Calculated properties

Ni2Au2In in C2/c, Pb substituting for In, 1 in 6
functional: HSE06 hybrid DFT
density of states within about 0.4 eV of the Fermi energy: 0.389 states/eV per atom

Li2TiTeO6 in R3
functional: DFT (PBEsol)
calculated band-gap energy: 2.75 eV
lab value: Li2TiTeO6 (Pnn2): band gap 3.67 eV

strontium dithionate in R3
functional: rVV10
single-crystal elastic constant C33: 15.34 GPa
single-crystal elastic constant C44: 1.95 GPa
ν$_H$: 0.316

Cs$_2$RbMnO$_4$ in Imm2, (100) surface plane, t$_{film}$ = 12.5 Å
functional: HISS
ionization potential (IP): 5.22 eV

Pb$_3$Sn$_2$S$_3$Se$_2$ in I4mm
functional: PET-MAD-S 1.6 (machine-learned potential)
lowest zone-center optical phonon frequency (negative if imaginary): -93.84 cm⁻¹

TiSnS$_3$Se in Pm
functional: PET-OMat-S+D3(BJ) (machine-learned potential)
heat of formation: -0.88 eV atom⁻¹

HfNbV$_2$C$_4$ in R3m, substitutional B impurity at the C site (site 8 of 8), dopant: B, 4.17%
functional: r2SCAN meta-GGA
lattice parameter along the a axis: 3.101 Å
unit-cell edge length c: 60.05 Å
⟨d⟩ from the doped site to its 6 NNs: 2.212 Å
relative change in mean atomic volume: 0.324 %

In$_5$GaP$_5$As in Pmm2
functional: HSE06 hybrid DFT
calculated maximum gap around the Fermi energy: 1.262 eV
calculated energy of the lowest unoccupied state relative to the highest occupied state: 1.262 eV

Ca$_2$Nb$_4$Ir$_3$Pt in Amm2
functional: PET-OMAD-S (machine-learned potential)
elastic-constant Debye temperature T$_D$: 269.7 K

BaCuSb in P6$_3$/mmc, (11$\bar{2}$0) surface plane, t$_{film}$ = 4.5 Å
functional: HSE06 hybrid DFT
calculated band-gap energy: 1.54 eV

SrIn$_2$P$_2$ in R$\bar{3}$m, (11$\bar{2}$0) surface plane, t$_{film}$ = 8.2 Å
functional: WC
electron affinity (EA): 2.85 eV

ordered In$_{0.5}$Ga$_{0.5}$MnO$_3$ in R3
functional: HISS
remark: doubtful
calculated maximum gap around the Fermi energy: 1.948 eV

Sr$_3$AlGaAs$_4$ in C2
functional: r2SCAN meta-GGA
hole effective mass m$_h$* harmonically averaged over directions: 0.295 m_0
formation energy referenced to the C2/c phases of Sr$_3$Ga$_2$As$_4$ and Sr$_3$Al$_2$As$_4$: 0.591 meV/atom

TiS2 in I41/amd, Te substituting for Ti, 1 in 8
functional: HSE06 hybrid DFT
calculated maximum gap around the Fermi energy: 0.249 eV
calculated energy of the lowest unoccupied state relative to the highest occupied state: 0.249 eV
lab value: undoped TiS2 (P-3m1): band gap 0.2 eV (approximate, degenerate semiconductor)

VAu$_3$ in P4/nmm
functional: DFT (PBEsol)
density of states within about 0.2 eV of the Fermi energy: 0.722 states/eV per atom
shear modulus (VRH average): 34.15 GPa
VRH-averaged elastic modulus E: 96.28 GPa
single-crystal elastic constant C11: 192.3 GPa
single-crystal elastic constant C12: 176.6 GPa
single-crystal elastic constant C13: 168.1 GPa

Be2HgZnSe4 in Cm, (010) surface, 3.9 Å film
functional: HSE06 hybrid DFT
calculated band-gap energy: 3.47 eV

Sn$_5$HgSe$_6$ in C2/m, neutral missing Se atom (site 1 of 2), 36-atom simulation cell
functional: r2SCAN meta-GGA
average nearest-neighbor outward relaxation at the defect site: -0.251 Å
maximum displacement of a host atom from its unrelaxed position: 1.346 Å

Nb$_2$Mn$_3$Al in P6$_3$/mmc, (10$\bar{1}$0) surface plane, t$_{film}$ = 8.3 Å
functional: DFT (PBEsol)
surface energy per unit area: 3.10 J/m²

TiTaMoIr, slab model of the (110) surface, around 9 Å in thickness
functional: DFT (PBEsol)
lattice parameter along the a axis: 4.432 Å
cell parameter along the b axis: 6.268 Å
mean nearest-neighbour distance: 2.637 Å
distance between the outermost atomic planes: 6.605 Å

FeCo$_2$Ga in Fm$\bar{3}$m, substitutional Hf impurity at the Ga site, 1 in every 8 substituted
functional: DFT (PBEsol)
lattice parameter along the a axis: 5.677 Å
⟨d⟩ from the doped site to its 8 NNs: 2.509 Å
relative change in mean atomic volume: 2.167 %

Pd2InGa in P4/mmm
functional: MVS
density of states within about 0.2 eV of the Fermi energy: 0.310 states/eV per atom
mean carrier speed at the Fermi energy: 9.649 10⁵ m/s

Cr$_2$ZrS$_4$ in C2/m
functional: PET-OMat-S (machine-learned potential)
incompressibility: 69 GPa

TiPt$_4$Ni$_3$Si$_8$ in Pm
functional: DFT (PBEsol)
density of states within about 0.4 eV of the Fermi energy: 0.416 states/eV per atom

rubidium hafnium chloride, slab model of the (10$\bar{1}$1) surface, thickness ≈ 12 Å, indexed as {111} in the underlying cubic cell, K substituted for the outermost Rb
functional: DFT (PBEsol)
remark: doubtful: the cells may differ in a second way, such as a distortion that only some of them made, so their differences needn't come from the stated change
electron affinity (EA): 2.98 eV

ScZrIn in P6$_3$/mmc, substitutional Pb impurity at the In site, 1 in every 12 substituted
functional: r2SCAN meta-GGA
energy of substitution: -0.11 eV

ordered LaAgSi$_{0.5}$Sn$_{0.5}$ in P3m1, (11$\bar{2}$0) surface plane, t$_{film}$ = 7.0 Å
functional: r2SCAN meta-GGA
density of states within about 0.2 eV of the Fermi energy: 0.524 states/eV per atom

PtCu$_3$ in P6$_3$/mmc, (0001) surface plane, t$_{film}$ = 4.2 Å
functional: DFT-LDA
remark: doubtful: it includes the strain energy of another functional's geometry
surface energy per unit area: 1.87 J/m²

Pd3Au3Ga2 in P-62m, (10-10) surface, 18.3 Å film
functional: BEEF-vdW
density of states within about 0.2 eV of the Fermi energy: 0.402 states/eV per atom

V2Mo13 in P-1
functional: HSE12s
calculated band-gap energy: 0.00 eV

Ti$_3$V$_2$Mo in Cmmm
functional: SCAN+rVV10
remark: not the ground state; doubtful
calculated band-gap energy: 0.00 eV

Co$_2$Ni in I4$_1$/amd
functional: r2SCAN meta-GGA
mean atomic volume: 10.7 Å³/atom

In$_2$Au$_2$Sn in P$\bar{3}$m1, substitutional Li impurity at the Au site, 1 in every 12 substituted
functional: r2SCAN+SOC
density of states within about 0.4 eV of the Fermi energy: 0.368 states/eV per atom